crystal & space group & case & functional & remark & average volume per atom [A^3/atom] & expt. \\
\hline
BaNiIrSi$_2$ & I$\bar{4}$m2, #119 & - & SCAN+rVV10 & - & 19.6 & - \\
Pb2WTiO6 & C2/m & - & TM & - & 12.7 & - \\
Ag$_4$Cd$_2$SnGeS$_8$ & Pm, #6 & at 4.5 GPa & DFT (r2SCAN) & - & 22.2 & - \\
zinc metaborate & I4/m & - & DFT (PBEsol) & - & 9.7 & - \\
LiZr3O6 & Cm & - & SevenNet-l3i5 (machine-learned potential) & - & 13.0 & - \\
SnGe$_{12}$Si & R3m, #160 & at 2 GPa & DFT (PBEsol) & - & 22.7 & - \\
Ni$_3$AgIn$_4$ & P4/mmm, #123 & P4/mmm order with 33% unlike pairs & AM05 & - & 16.2 & - \\
Hg$_2$Al$_2$SeTe$_3$ & C2, #5 & - & DFT (r2SCAN) & - & 30.6 & - \\
CaAu4Bi4 & I4/m & - & DFT (r2SCAN) & - & 27.0 & - \\
SnMn2SeS2 & C2/m & - & DFT (PBEsol) & not the ground state & 17.4 & - \\
Rh$_4$AuPb$_3$ & P4/mmm, #123 & - & DFT (r2SCAN) & - & 17.8 & - \\
La$_2$CuN$_3$ & Immm, #71 & - & DFT (PBEsol) & - & 14.6 & - \\
tetragonal zircon BiVO$_4$ & I4$_1$/amd, #141 & +0.8% biaxial strain in the (100) plane & MACE-MPA-0 (machine-learned potential) & - & 15.0 & unstrained BiVO4 (I41/amd): volume 14.63 Å³/atom (diffraction) \\
Zr$_2$Co$_3$Ni & R$\bar{3}$m, #166 & - & rVV10 & - & 14.0 & - \\
La$_2$YIn$_3$S$_6$ & C2/m, #12 & - & DFT (PBEsol) & - & 26.6 & - \\
Ag$_2$PtCu$_4$Al$_3$ & P3m1, #156 & - & BEEF-vdW & - & 16.7 & - \\
Mg3Sn3Se4Te2 & C2/m & - & DFT (r2SCAN) & - & 26.1 & - \\
ZnTe & R3m, #160 & - & DFT (LDA) & - & 27.3 & ZnTe (F-43m): volume 28.08 Å³/atom (diffraction) \\
Hg$_3$Zn$_3$Se$_5$Te & P3m1, #156 & - & SevenNet-0 (machine-learned potential) & - & 28.2 & - \\
LaGaTeSe & Pm & - & PET-MAD-S 1.6 (machine-learned potential) & - & 28.0 & - \\
MgCd$_2$Hg$_2$S$_5$ & R3m, #160 & at 2 GPa & DFT (r2SCAN) & - & 24.4 & - \\
ZrMnCoSn & F$\bar{4}$3m, #216 & - & hybrid DFT (HSE06) & - & 15.0 & - \\
CrV$_2$WN$_4$ & P$\bar{6}$m2, #187 & P-6m2 order with 18% unlike pairs & SevenNet-0 (machine-learned potential) & - & 9.3 & - \\
3R-NbS$_2$ & R3m, #160 & +2% uniaxial strain along [11-20] & rev-vdW-DF2 & - & 19.4 & - \\